PbPd3Mg2 [C2/m, monoclinic]
functional: PET-OMAD-S (machine-learned potential)
bulk modulus: 101 GPa

Zr2Co2Al [Immm]
functional: DFT (PBEsol)
bulk modulus: 158 GPa

AlScBi2O6 [R3, rhombohedral]
functional: SevenNet-0 (machine-learned potential)
bulk modulus: 102 GPa

MnCr5Ta6 [Immm, orthorhombic]
functional: SevenNet-0 (machine-learned potential)
bulk modulus: 244 GPa

Ba2GeBi2 [C2/m, monoclinic]
functional: PET-OMAD-S+D3(BJ) (machine-learned potential)
bulk modulus: 33 GPa

Ta5W4Zn [P4/mmm]
functional: DFT (PBEsol)
bulk modulus: 239 GPa

ordered W0.5Mo0.5Pt2 [P4/mmm, tetragonal]
functional: DFT (PBEsol)
bulk modulus: 290 GPa

Cu2PSe4 [I-42m, tetragonal]
functional: SevenNet-l3i5 (machine-learned potential)
bulk modulus: 34 GPa

ordered Cu2Zn0.5Cd0.5SiS2Se2 [P1, triclinic]
functional: PET-MAD-S 1.6+D3(BJ) (machine-learned potential)
bulk modulus: 75 GPa

RuSrGe3 [P6_3/mmc, hexagonal]
functional: DFT (PBEsol)
bulk modulus: 102 GPa

NbCoGe2 [P4/nmm, tetragonal]
functional: MACE-MPA-0 (machine-learned potential)
bulk modulus: 171 GPa

AlPd3Sc2 [P-3m1, trigonal]
functional: DFT (PBEsol)
bulk modulus: 137 GPa

TiAg2MgSe4 [I-4, tetragonal]
functional: r2SCAN meta-GGA
bulk modulus: 52 GPa

CuGePS [R3m, rhombohedral]
functional: DFT (PBEsol)
bulk modulus: 88 GPa

Mo2Ti [I4/mmm, tetragonal]
functional: DFT (PBEsol)
bulk modulus: 211 GPa

ordered ZnSn0.5Ge0.5WO6 [P-3, trigonal]
functional: DFT (PBEsol)
bulk modulus: 200 GPa

cubic vanadium nitride
functional: DFT (PBEsol)
bulk modulus: 345 GPa
measured: VN (Fm-3m): bulk modulus 267.7 GPa (film, from elastic constants measured by line-focus acoustic microscopy)

IrHfSb [P-42m, tetragonal]
functional: DFT (PBEsol)
bulk modulus: 155 GPa

La9Ga4 [I4/m]
functional: SevenNet-l3i5 (machine-learned potential)
bulk modulus: 29 GPa

Ti5Pd6Al [Immm]
functional: PET-OMat-S (machine-learned potential)
bulk modulus: 145 GPa

ordered InAlTe2.5S0.5 [Cm, monoclinic]
functional: r2SCAN+D3(BJ)
bulk modulus: 26 GPa

Ga2Ni2Ba [I4/mmm, tetragonal]
functional: PET-OMat-S (machine-learned potential)
bulk modulus: 46 GPa

ordered Mg0.5Cd0.125Hg0.125Zn0.25Se [Pm, monoclinic]
functional: MACE-MPA-0 (machine-learned potential)
bulk modulus: 46 GPa

GaAg2Sr2 [C2/c, monoclinic]
functional: PET-MAD-S 1.6 (machine-learned potential)
bulk modulus: 40 GPa

Pt5Co [P-62m, hexagonal]
functional: MEAM (force field)
bulk modulus: 266 GPa

CrTi4Zr2N7 [I4/mmm, tetragonal]
functional: r2SCAN meta-GGA
remark: not the ground state
bulk modulus: 255 GPa

In2ScN3 [P-3m1, trigonal]
functional: MACE-MPA-0 (machine-learned potential)
bulk modulus: 163 GPa

AgNiPt2 [R-3m, rhombohedral]
functional: PET-OMat-S (machine-learned potential)
bulk modulus: 180 GPa

PdRbCsSe2 [C2/m, monoclinic]
functional: HSE06 hybrid DFT
bulk modulus: 27 GPa

Zn2Hg2PbCdS6 [P1, triclinic]
functional: PET-OMAD-S+D3(BJ) (machine-learned potential)
bulk modulus: 59 GPa

FeCoNi [P4/mmm]
functional: MACE-MPA-0 (machine-learned potential)
bulk modulus: 178 GPa
measured: FeCoNi (alloy, Fm-3m): bulk modulus 177 GPa (from single-crystal sound velocities)

Ru3Cr [P6_3/mmc, hexagonal]
functional: SevenNet-l3i5 (machine-learned potential)
bulk modulus: 255 GPa